PrAgSb2 (P4/nmm): theory against experiment

Lattice constant a
- calculated, DFT (PBEsol): 4.33 Å
- expt.: 4.349 Å (polycrystal, quoted from Sologub et al.)

Lattice constant c
- calculated, DFT (PBEsol): 10.36 Å
- expt.: 10.67 Å (polycrystal, quoted from Sologub et al.)